Relaxed structures from a DFT study of Pd on Mg's site in MgO (Fm-3m); neutral

They can include metastable forms, forms that only their symmetry keeps from distorting, and reference structures, such as a clean host or a free molecule. Many lattices were held, and may come from another functional.

A supercell with the defect (31 Mg, 32 O and 1 Pd atoms, net moment 2 μB), relaxed in r2SCAN:
64
Lattice="0 8.3859 0 -8.3859 0 0 0 0 8.3859" pbc="T T T"
O -6.19 0 0
Mg -4.193 0 0
O -2.195 0 0
Pd 0 -0.001 0
Mg -6.28 2.105 0
O -4.193 2.106 0
Mg -2.105 2.105 0
O 0 2.195 0
O -6.279 4.193 0
Mg -4.193 4.193 0
O -2.106 4.193 0
Mg 0 4.192 0
O 0 6.19 0
Mg -6.28 6.28 0
O -4.193 6.279 0
Mg -2.105 6.28 0
Mg -6.28 0 2.105
O -4.193 0 2.107
Mg -2.105 0 2.105
O -6.293 2.092 2.092
Mg -4.193 2.096 2.096
O -2.092 2.092 2.092
Mg 0 2.105 2.105
Mg -6.289 4.193 2.096
O -4.193 4.193 2.099
Mg -2.096 4.193 2.096
O 0 4.193 2.107
O -6.293 6.293 2.092
Mg -4.193 6.289 2.096
O -2.092 6.293 2.092
Mg 0 6.28 2.105
O 0 0 2.196
O -6.279 0 4.193
Mg -4.193 0 4.193
O -2.106 0 4.193
Mg 0 0 4.193
Mg -6.289 2.096 4.193
O -4.193 2.099 4.193
Mg -2.096 2.096 4.193
O 0 2.106 4.193
O -6.286 4.193 4.193
Mg -4.193 4.193 4.193
O -2.099 4.193 4.193
Mg 0 4.193 4.193
Mg -6.289 6.289 4.193
O -4.193 6.286 4.193
Mg -2.096 6.289 4.193
O 0 6.279 4.193
O 0 0 6.19
Mg -6.28 0 6.281
O -4.193 0 6.279
Mg -2.105 0 6.281
O -6.293 2.092 6.294
Mg -4.193 2.096 6.29
O -2.092 2.092 6.294
Mg 0 2.105 6.281
Mg -6.289 4.193 6.29
O -4.193 4.193 6.286
Mg -2.096 4.193 6.29
O 0 4.193 6.279
O -6.293 6.293 6.293
Mg -4.193 6.289 6.29
O -2.092 6.293 6.293
Mg 0 6.28 6.281

A supercell with the defect (107 Mg, 108 O and 1 Pd atoms, net moment 2 μB), relaxed in r2SCAN:
216
Lattice="0 12.5789 0 -12.5789 0 0 0 0 12.5789" pbc="T T T"
O -10.374 0 0
Mg -8.351 0 0
O -6.289 0 0
Mg -4.228 0 0
O -2.204 0 0
Pd 0 0 0
Mg -10.473 2.105 0
O -8.376 2.104 0
Mg -6.289 2.106 0
O -4.203 2.104 0
Mg -2.105 2.105 0
O 0 2.204 0
O -10.474 4.203 0
Mg -8.382 4.196 0
O -6.289 4.197 0
Mg -4.196 4.196 0
O -2.104 4.203 0
Mg 0 4.228 0
Mg -10.473 6.289 0
O -8.381 6.289 0
Mg -6.289 6.289 0
O -4.197 6.289 0
Mg -2.106 6.289 0
O 0 6.289 0
O -10.474 8.376 0
Mg -8.382 8.382 0
O -6.289 8.381 0
Mg -4.196 8.382 0
O -2.104 8.376 0
Mg 0 8.351 0
O 0 10.374 0
Mg -10.474 10.474 0
O -8.376 10.475 0
Mg -6.289 10.473 0
O -4.203 10.474 0
Mg -2.105 10.474 0
Mg -10.474 0 2.105
O -8.376 0 2.104
Mg -6.289 0 2.106
O -4.203 0 2.104
Mg -2.105 0 2.105
O -10.485 2.093 2.093
Mg -8.383 2.097 2.097
O -6.289 2.098 2.098
Mg -4.196 2.097 2.097
O -2.093 2.093 2.093
Mg 0 2.105 2.105
Mg -10.482 4.196 2.097
O -8.385 4.193 2.098
Mg -6.289 4.194 2.098
O -4.193 4.193 2.098
Mg -2.097 4.196 2.097
O 0 4.203 2.104
O -10.481 6.289 2.098
Mg -8.385 6.289 2.098
O -6.289 6.289 2.098
Mg -4.194 6.289 2.098
O -2.098 6.289 2.098
Mg 0 6.289 2.106
Mg -10.482 8.383 2.097
O -8.386 8.386 2.098
Mg -6.289 8.385 2.098
O -4.193 8.386 2.098
Mg -2.097 8.383 2.097
O 0 8.376 2.104
O -10.486 10.486 2.093
Mg -8.383 10.482 2.097
O -6.289 10.481 2.098
Mg -4.196 10.482 2.097
O -2.093 10.485 2.093
Mg 0 10.474 2.105
O 0 0 2.204
O -10.474 0 4.203
Mg -8.382 0 4.196
O -6.289 0 4.197
Mg -4.196 0 4.196
O -2.104 0 4.203
Mg 0 0 4.228
Mg -10.482 2.097 4.196
O -8.386 2.098 4.193
Mg -6.289 2.098 4.194
O -4.193 2.098 4.193
Mg -2.097 2.097 4.196
O 0 2.104 4.203
O -10.481 4.193 4.193
Mg -8.385 4.193 4.193
O -6.289 4.194 4.194
Mg -4.193 4.193 4.193
O -2.098 4.193 4.193
Mg 0 4.196 4.197
Mg -10.481 6.289 4.194
O -8.385 6.289 4.194
Mg -6.289 6.289 4.194
O -4.194 6.289 4.194
Mg -2.098 6.289 4.194
O 0 6.289 4.197
O -10.481 8.386 4.193
Mg -8.385 8.385 4.193
O -6.289 8.385 4.194
Mg -4.193 8.385 4.193
O -2.098 8.386 4.193
Mg 0 8.382 4.196
Mg -10.482 10.482 4.196
O -8.386 10.481 4.193
Mg -6.289 10.481 4.194
O -4.193 10.481 4.193
Mg -2.097 10.482 4.196
O 0 10.474 4.203
Mg -10.473 0 6.289
O -8.381 0 6.289
Mg -6.289 0 6.289
O -4.197 0 6.289
Mg -2.106 0 6.289
O 0 0 6.289
O -10.481 2.098 6.29
Mg -8.384 2.098 6.29
O -6.289 2.098 6.29
Mg -4.194 2.098 6.29
O -2.098 2.098 6.29
Mg 0 2.106 6.29
Mg -10.481 4.194 6.29
O -8.385 4.194 6.29
Mg -6.289 4.194 6.289
O -4.194 4.194 6.289
Mg -2.098 4.194 6.29
O 0 4.197 6.29
O -10.481 6.289 6.289
Mg -8.385 6.289 6.289
O -6.289 6.289 6.289
Mg -4.194 6.289 6.289
O -2.098 6.289 6.289
Mg 0 6.289 6.289
Mg -10.481 8.385 6.289
O -8.385 8.385 6.289
Mg -6.289 8.385 6.289
O -4.194 8.385 6.289
Mg -2.098 8.385 6.289
O 0 8.381 6.289
O -10.481 10.481 6.289
Mg -8.385 10.481 6.289
O -6.289 10.481 6.289
Mg -4.194 10.481 6.289
O -2.098 10.481 6.289
Mg 0 10.473 6.289
O -10.474 0 8.376
Mg -8.382 0 8.382
O -6.289 0 8.382
Mg -4.196 0 8.382
O -2.104 0 8.376
Mg 0 0 8.351
Mg -10.482 2.097 8.383
O -8.386 2.098 8.386
Mg -6.289 2.098 8.385
O -4.193 2.098 8.386
Mg -2.097 2.097 8.383
O 0 2.104 8.376
O -10.481 4.193 8.386
Mg -8.385 4.193 8.386
O -6.289 4.194 8.385
Mg -4.193 4.193 8.386
O -2.098 4.193 8.386
Mg 0 4.196 8.383
Mg -10.481 6.289 8.385
O -8.385 6.289 8.385
Mg -6.289 6.289 8.385
O -4.194 6.289 8.385
Mg -2.098 6.289 8.385
O 0 6.289 8.382
O -10.481 8.386 8.386
Mg -8.385 8.385 8.385
O -6.289 8.385 8.385
Mg -4.193 8.385 8.385
O -2.098 8.385 8.386
Mg 0 8.382 8.382
Mg -10.482 10.482 8.383
O -8.386 10.481 8.386
Mg -6.289 10.481 8.385
O -4.193 10.481 8.386
Mg -2.097 10.482 8.383
O 0 10.474 8.376
O 0 0 10.375
Mg -10.474 0 10.474
O -8.376 0 10.475
Mg -6.289 0 10.473
O -4.203 0 10.475
Mg -2.105 0 10.474
O -10.485 2.093 10.486
Mg -8.383 2.097 10.482
O -6.289 2.098 10.481
Mg -4.196 2.097 10.482
O -2.093 2.093 10.486
Mg 0 2.105 10.474
Mg -10.482 4.196 10.482
O -8.386 4.193 10.481
Mg -6.289 4.194 10.481
O -4.193 4.193 10.481
Mg -2.097 4.195 10.482
O 0 4.202 10.475
O -10.481 6.289 10.481
Mg -8.385 6.289 10.481
O -6.289 6.289 10.481
Mg -4.194 6.289 10.481
O -2.098 6.289 10.481
Mg 0 6.289 10.473
Mg -10.482 8.383 10.482
O -8.386 8.386 10.481
Mg -6.289 8.384 10.481
O -4.193 8.385 10.481
Mg -2.097 8.383 10.482
O 0 8.376 10.474
O -10.486 10.485 10.485
Mg -8.383 10.482 10.482
O -6.289 10.481 10.481
Mg -4.196 10.482 10.482
O -2.093 10.485 10.485
Mg 0 10.473 10.473

A supercell with the defect (31 Mg, 32 O and 1 Pd atoms, net moment 2 μB), relaxed in HSE06 with r2SCAN's correction to the forces for the k-mesh:
64
Lattice="0 8.3936 0 -8.3936 0 0 0 0 8.3936" pbc="T T T"
O -6.203 0 0
Mg -4.197 0 0
O -2.19 0 0
Pd 0 0 0
Mg -6.286 2.107 0
O -4.196 2.108 0
Mg -2.107 2.107 0
O 0 2.19 0
O -6.285 4.196 0
Mg -4.196 4.196 0
O -2.108 4.196 0
Mg 0 4.196 0
O 0 6.203 0
Mg -6.286 6.286 0
O -4.196 6.285 0
Mg -2.107 6.286 0
Mg -6.286 0 2.107
O -4.196 0 2.108
Mg -2.107 0 2.107
O -6.299 2.094 2.094
Mg -4.196 2.098 2.098
O -2.094 2.094 2.094
Mg 0 2.107 2.107
Mg -6.295 4.196 2.098
O -4.196 4.196 2.101
Mg -2.098 4.196 2.098
O 0 4.196 2.108
O -6.299 6.299 2.094
Mg -4.196 6.295 2.098
O -2.094 6.299 2.095
Mg 0 6.286 2.107
O 0 0 2.19
O -6.285 0 4.197
Mg -4.196 0 4.197
O -2.108 0 4.197
Mg 0 0 4.197
Mg -6.295 2.098 4.197
O -4.196 2.101 4.197
Mg -2.098 2.098 4.197
O 0 2.108 4.197
O -6.292 4.196 4.197
Mg -4.196 4.196 4.197
O -2.101 4.196 4.197
Mg 0 4.196 4.197
Mg -6.295 6.295 4.197
O -4.196 6.292 4.197
Mg -2.098 6.295 4.197
O 0 6.285 4.197
O 0 0 6.204
Mg -6.286 0 6.286
O -4.196 0 6.285
Mg -2.107 0 6.287
O -6.299 2.094 6.299
Mg -4.196 2.098 6.295
O -2.094 2.094 6.299
Mg 0 2.107 6.287
Mg -6.295 4.196 6.295
O -4.196 4.196 6.292
Mg -2.098 4.196 6.295
O 0 4.196 6.285
O -6.299 6.299 6.299
Mg -4.196 6.295 6.295
O -2.094 6.299 6.299
Mg 0 6.286 6.287

A supercell with the defect (31 Mg, 32 O and 1 Pd atoms, net moment 2 μB), relaxed in PBEsol with r2SCAN's correction to the forces for the k-mesh:
64
Lattice="0 8.4158 0 -8.4158 0 0 0 0 8.4158" pbc="T T T"
O -6.219 0 0
Mg -4.208 0 0
O -2.196 0 0
Pd 0 -0.001 0
Mg -6.306 2.109 0
O -4.208 2.112 0
Mg -2.109 2.109 0
O 0 2.196 0
O -6.303 4.208 0
Mg -4.208 4.208 0
O -2.112 4.208 0
Mg 0 4.208 0
O 0 6.219 0
Mg -6.306 6.306 0
O -4.208 6.303 0
Mg -2.109 6.306 0
Mg -6.306 0 2.109
O -4.208 0 2.112
Mg -2.109 0 2.109
O -6.316 2.099 2.1
Mg -4.208 2.103 2.103
O -2.099 2.099 2.1
Mg 0 2.109 2.109
Mg -6.312 4.208 2.103
O -4.208 4.208 2.106
Mg -2.103 4.208 2.103
O 0 4.208 2.112
O -6.316 6.316 2.1
Mg -4.208 6.312 2.103
O -2.099 6.316 2.1
Mg 0 6.306 2.109
O 0 0 2.197
O -6.303 0 4.208
Mg -4.208 0 4.208
O -2.112 0 4.208
Mg 0 0 4.208
Mg -6.312 2.103 4.208
O -4.208 2.106 4.208
Mg -2.103 2.103 4.208
O 0 2.112 4.208
O -6.309 4.208 4.208
Mg -4.208 4.208 4.208
O -2.106 4.208 4.208
Mg 0 4.208 4.208
Mg -6.312 6.312 4.208
O -4.208 6.309 4.208
Mg -2.103 6.312 4.208
O 0 6.303 4.208
O 0 0 6.219
Mg -6.306 0 6.307
O -4.208 0 6.304
Mg -2.109 0 6.307
O -6.316 2.099 6.316
Mg -4.208 2.103 6.312
O -2.099 2.099 6.316
Mg 0 2.109 6.307
Mg -6.312 4.208 6.312
O -4.208 4.208 6.309
Mg -2.103 4.208 6.312
O 0 4.208 6.304
O -6.316 6.316 6.316
Mg -4.208 6.312 6.312
O -2.099 6.316 6.316
Mg 0 6.306 6.306
